Calculated properties

When the (130) surface plane of Nb3GeC (space group Cmcm) is calculated with RPBE, the adsorption energy of H by RPBE is -0.91 eV.

We ran the study of adsorption in HSE06+D4 (starting from r2SCAN's structures) on the (130) surface of NdMg5Ni (space group Cmcm) and found that its adsorption energy of OH by HSE06+D4 is -1.93 eV, its adsorption energy of Cl by HSE06+D4 is -2.43 eV and its adsorption energy of Cl less that of OH by HSE06+D4 is -0.50 eV.

We ran DFT-HSE06 on Zn2Sr2As3 (space group C2/m) and found that its calculated least direct gap is 0.73 eV.

We ran DFT-r2SCAN on LaGe (space group Cmcm) and found that its volume is 26.9 Å³/atom. In the lab, it shows a volume of 26.46 Å³/atom (diffraction).

We ran DFT-r2SCAN on the (131) surface of YNiGe2 (space group Cmcm) (remark: on (131), next to Ni) and found that its barrier to splitting adsorbed H2 in r2SCAN is 0.26 eV and its transition-state energy for splitting H2 in r2SCAN is -0.14 eV.

When Ag2GeS3 (space group Cc) is calculated with r2SCAN+rVV10, the density is 5.07 g/cm³, the energy above competing phases is -6 meV/atom and the cohesive energy is 3.56 eV/atom. As measured, Ag2GeS3 (orthorhombic, Cmc21) has a density of 4.82 g/cm³ (experimental).

We ran r2SCAN+rVV10 on Mo2Sr5N7 (space group P-1) and found that its shear modulus is 36 GPa and its Young's modulus is 92 GPa.

When In8HgMg7Se16S4 (space group P3m1) is calculated with HSE06+D3, the volume is 24.1 Å³/atom.

When Ti3Cu2O (space group P4132) is calculated with DFT-PBEsol, the volume is 12.2 Å³/atom.

When a neutral O vacancy in Ag6GeO4(SO4) (space group I41/amd) (O-rich) is calculated with DFT-r2SCAN, the formation energy is 1.95 eV.

We ran DFT-r2SCAN on InPd7Si2 (space group I4/mmm) and found that its formation energy is -0.63 eV/atom.

We ran DFT-r2SCAN on Al7Sc8CoF48 (space group R-3) and found that its bulk modulus is 21 GPa.

We ran DFT-r2SCAN on the (102) surface plane of Ga2Nb5Sb (space group I4/mcm) and found that its surface energy is 2.19 J/m2.

We ran DFT-r2SCAN on the (010) surface plane of wurtzite-stannite CdCu2SiS4 and found that its ionization potential is 5.29 eV.

We ran DFT-r2SCAN on Pd4Mn (space group Cmmm) and found that its density is 10.74 g/cm³, its energy above competing phases is -2 meV/atom, its cohesive energy is 4.23 eV/atom and its states at Fermi level is 0.76 per eV per atom.

We ran DD-r2SCANH with spin-orbit coupling on ScSI (space group Pmmn) and found that its excess of the least direct gap over the band gap by DD-r2SCANH is 0.14 eV.

When Mg15AuHf8O32 (space group P1) is calculated with DFT-r2SCAN, the volume is 12.9 Å³/atom.

When SnCs2P2 (space group Ibam) is calculated with DFT-HSE06, the volume is 37.7 Å³/atom.

We ran DFT-r2SCAN on IrLaAs (space group I41md) and found that its formation energy is -1.17 eV/atom.

When the (211) surface plane of Ga2Ni6La3 (space group Im-3m) (spin polarisation off) is calculated with DFT-r2SCAN, the surface energy is 1.14 J/m2.

When Ba3In2O5Te (space group P4/mmm) is calculated with DFT-HSE06, the calculated band gap is 0.70 eV.

When cubic inverse perovskite Ba3SbN is calculated with DFT-r2SCAN, the bulk modulus is 41 GPa.

We ran DFT-HSE06 on YS2 (space group P21/c) and found that its calculated band gap is 1.13 eV.

When Ni3AuSi6 (space group R-3m) is calculated with DFT-r2SCAN, the volume is 13.7 Å³/atom.